Q: What does HSE06 give for Sr2CuInO3S [P4/nmm] (remark: without LO-TO splitting)?
A: The highest Γ-point phonon frequency is 649 1/cm.

Task: estimate the optPBE-vdW result for chalcopyrite ZnSnAs₂ (+0.5% biaxial strain in the (001) plane) (remark: without LO-TO splitting).
Answer: highest Γ-point phonon frequency 219 1/cm

Task: estimate the r2SCAN+D4 result for RbLaO₂ [P6₃/mmc] (on the lattice of KLaO2) (remark: without LO-TO splitting).
Answer: highest Γ-point phonon frequency 455 1/cm

Q: What does PBEsol give for ScTaO₄ [I-4m2] (-0.75% uniaxial strain along [001]) (remark: without LO-TO splitting)?
A: The highest Γ-point phonon frequency is 680 1/cm.

Task: estimate the PET-OMat-S (machine-learned potential) result for Ag₃CuS₂ [R-3m] (remark: without LO-TO splitting).
Answer: highest Γ-point phonon frequency 418 1/cm

Task: estimate the r2SCAN+rVV10 result for C [R-3m] (+3.6% uniaxial strain along [0001]) (remark: doubtful: the k-mesh, or the interpolation on it, may be too coarse; without LO-TO splitting).
Answer: highest Γ-point phonon frequency 1611 1/cm
As measured, unstrained C (diamond, Fd-3m) has a highest zone-centre phonon of 1332 cm⁻¹ (single crystal, T2g, Raman).

Q: What does PET-OMat-S (machine-learned potential) give for ferroelectric NaNO₂ (at 10 GPa) (remark: without LO-TO splitting)?
A: The highest Γ-point phonon frequency is 1357 1/cm.
Experiment gives NaNO2 (Imm2) at ambient pressure a highest zone-centre phonon of 1327 cm⁻¹ (powder, Raman).

Q: What does PBEsol give for Cu₂InScO₄ [P2/m] (remark: without LO-TO splitting)?
A: The highest Γ-point phonon frequency is 671 1/cm.